Computed values

With r²SCAN, we obtain for Ag2P2O7 (space group C2/m) a modulus of rigidity of 34 GPa and a Young's modulus of elasticity of 91 GPa.

Calculations on Sb3 Zr5(112̄2) (space group P6₃/mcm) with r²SCAN yield a WF of 3.69 eV.

With r2SCAN+U+rVV10, we obtain for Cu1 Mn1 O4 V1 (space group Cmcm) a volumetric mass density of 4.85 g/cm³ and a signed distance to the hull of all other phases (positive above) of 19 meV per atom.

Calculations on Ge1 Hg2 Se4 (space group I4̄) with r²SCAN yield a volume per atom of 27.2 Å3/atom. When it is measured, the volume is 25.93 Å³/atom (diffraction).

With r2SCAN+rVV10, we obtain for Au1 P1 S4(0 1 1̄) (space group P1̄) an E_surf of 0.12 J/m².

With HSE, we obtain for As1 Bi1 Se3 (space group R3m) a theoretical minimum direct energy gap of 0.57 eV.

Calculations on Au7 Pt3(1 1 2̄) (space group C2/m) with r²SCAN (remark: on (11−2), next to Au and Pt) yield a r²SCAN barrier height ΔE‡ for dissociating adsorbed N₂ of 4.66 eV, a r2SCAN activation energy for N₂ dissociation from the gas phase of 4.23 eV, an energy of dissociatively adsorbed N₂ with adjacent fragments, using the r²SCAN functional of 3.05 eV and a r2SCAN TS energy for N₂ dissociation relative to the gas-phase molecule and clean surface of 4.233 eV.

With TASK, we obtain for Be1 Ca1 N4 Si2 (space group I4̄) a theoretical offset of the lowest direct gap above the band gap from the TASK meta-GGA of 0.21 eV.

With the study of doping limits (r2SCAN+rVV10, against HSE06's band edges), we obtain for Al1 Se3 Y1 (space group Pm) an n-type doping limit (E_CBM − EF) of -0.24 eV and a p-type Fermi level limit above Ev of 0.41 eV.

With RPBE, we obtain for the (111) surface of CeSn3 (space group Pm-3m) a DFT (RPBE) adsorption energy for H* of 0.46 eV, a RPBE-calculated adsorption energy E_ads for OH of -0.90 eV and a RPBE ΔΔE_ads (H − OH) of 1.36 eV.

With r²SCAN, we obtain for Hf1 O6 Sc1 Ta1(101̄0) (space group P321) a VBM depth below vacuum of 7.58 eV.

Calculations on Au1 In2 Mg4 (space group I4/mmm) with r2SCAN+rVV10 yield a formation enthalpy of -0.24 eV per atom.

With r2SCAN+rVV10, we obtain for RbKTe2 (space group P-62m) a volume per atom of 44.4 Å3/atom.

Calculations on B2 Co1 Fe2 (space group Cmmm) with r²SCAN yield a volumetric mass density of 7.18 g/cm³, a signed distance to the hull of all other phases (positive above) of 81 meV per atom, a cohesive energy per atom of 5.47 eV per atom and a N(EF) of 0.62 per eV per atom.

With r2SCAN+rVV10, we obtain for NaLa16Cu15Sb32 (space group I-42m) a formation enthalpy of -0.84 eV per atom.

With r2SCAN+rVV10, we obtain for the (100) surface of Eu2Zn2As3 (space group C2/m) a WF of 4.20 eV.

With r2SCAN+rVV10, we obtain for MoSi2-type Ti₂Zn an A({001})/A_total from the Wulff construction of 12 %.

With r²SCAN, we obtain for Pb1 Pd7 Sb16 Sm8 (space group I4̄m2) a formation enthalpy of -0.86 eV per atom.

Calculations on Al1 Ga10 Zn1 Zr4 (space group Pmm2) with r2SCAN+rVV10 yield a volume per atom of 16.8 Å3/atom.

With the study of a defect in DD-RSH-CAM (with r2SCAN+rVV10's lattice and size correction), we obtain for a missing O atom in Ca1 O3 Sn2 (space group Pnma) a depth of the deepest anion vacancy level from the nearest band edge (DD-RSH-CAM) of 0.89 eV and a donor ionisation energy EC − ED calculated with DD-RSH-CAM of 0.80 eV.

With r2SCAN+rVV10, we obtain for Ga1 In1 S4 Zn1(1 0 0) (space group I4̄) an E_surf of 0.74 J/m².

With r²SCAN, we obtain for Y2NiSi (space group P21/m) a volume per atom of 21.4 Å3/atom.

With r²SCAN, we obtain for Cu3 Pt4 Si1 (space group I4/mmm) a volume per atom of 13.4 Å3/atom.

Calculations on Ga1 La7 O48 Rb24 Sb16 (space group P3̄m1) with r²SCAN yield a volumetric mass density of 4.78 g/cm³, a signed distance to the hull of all other phases (positive above) of 22 meV per atom and a cohesive energy per atom of 4.42 eV per atom.

Calculations on La9Al3N2 (space group P-3m1) with r²SCAN yield a volume per atom of 28.0 Å3/atom.

With r²SCAN, we obtain for SrCd2As2 (space group P-3m1) a volumetric mass density of 5.94 g/cm³, a signed distance to the hull of all other phases (positive above) of -92 meV per atom and a cohesive energy per atom of 2.72 eV per atom.

Calculations on Rb2 Se5 (space group P2₁2₁2₁) with HSE yield a theoretical band-gap energy of 1.65 eV.

Calculations on A15 Nb₃Si (space group Pm3̄n) with r²SCAN yield a modulus of rigidity of 79 GPa and a Young's modulus of elasticity of 208 GPa.

Calculations on N3 Y2 Zr2 (space group R3̄m) with r²SCAN yield a modulus of rigidity of 52 GPa and a Young's modulus of elasticity of 140 GPa.

With RPA, on RPBE's structures, we obtain for Hf1 Re1 Si1(101̄0) (space group P6̄2m) (sites: 1) an adsorption energy ΔE_ads of H at the random-phase approximation (RPA) level of -1.06 eV.

With the study of adsorption in HSE06+D4 (starting from r2SCAN's structures), we obtain for Ge2 O6 Sn1(1 1 0) (space group C2/c) (slab: large) an energy of adsorption of CO from the D4-corrected HSE06 hybrid functional of -1.32 eV.

With r²SCAN, we obtain for V4GaSnC2 (space group P-6m2) a volumetric mass density of 6.88 g/cm³, a signed distance to the hull of all other phases (positive above) of 46 meV per atom, a cohesive energy per atom of 5.46 eV per atom and a N(EF) of 0.59 per eV per atom.